Calculated properties

formula & space group & case & method & remark & result & observed \\
\hline
InBPSb & R3m & (0001) plane strained biaxially by +1.5% & TPSS & - & computed minimum vertical band gap 0.532 eV & - \\
galena (lead(II) sulfide) & Fm-3m & at 1 GPa & PET-OMAD-S (machine-learned potential) & - & cell volume per atom 25.3 Å3/atom & PbS (Fm-3m) at ambient pressure: volume 26.15 Å³/atom (diffraction) \\
AlBPSb & P3m1 & - & PBEsol & doubtful & static relative permittivity 11.7 & - \\
zircon-type hafnium silicate & - & - & PET-OMAD-S (machine-learned potential) & - & Hill-averaged shear modulus G$_H$ 107.6 GPa; E$_{Hill}$ 278.0 GPa; elastic constant C$_{11}$ 418.2 GPa; elastic constant C$_{12}$ 63.48 GPa; elastic constant C$_{13}$ 147.3 GPa; elastic constant C$_{33}$ 471.8 GPa & Young's modulus 297 GPa (powder, nanoindentation) \\
antifluorite potassium selenide & - & at 3 GPa & PBE & - & computed minimum vertical band gap 2.631 eV & - \\
B1 barium telluride & - & - & GW (G₀W₀@PBEsol) & - & computed minimum vertical band gap 3.011 eV & - \\
TiRuCN & P3m1 & on the lattice of TiHfCN & r²SCAN & - & density of electronic states g(E) within roughly 0.2 eV on either side of the Fermi level 0.474 states/eV per atom; Fermi-surface average of v$_F$ 3.513 10⁵ m/s; direction-averaged Drude plasma frequency 4.143 eV; ω$_p$ (basal plane) 4.423 eV; intraband plasma energy for polarisation parallel to the c axis 3.515 eV; (ρλ)_avg over directions 11.68 10⁻¹⁶ Ω m² & - \\
CoNiSn$_2$ & P4/mmm & - & PBEsol & - & B$_0$ 137 GPa & - \\
MoTaC$_2$ & R3m & - & optB88-vdW & doubtful: it includes the strain energy of another functional's geometry & E$_{form}$ 0.11 eV atom⁻¹ & - \\
ScInN$_2$ & P4/mmm & - & r²SCAN & - & lowest zone-center optical phonon frequency (negative if imaginary) 169.3 cm^-1 & - \\
antifluorite lithium telluride & - & +2.4% [111] uniaxial strain & PBEsol & - & B$_0$ 26 GPa & - \\
CsCl-type osmium monosilicide & - & - & r²SCAN & - & direction-averaged Drude plasma frequency 6.213 eV; (ρλ)_avg over directions 16.12 10⁻¹⁶ Ω m² & - \\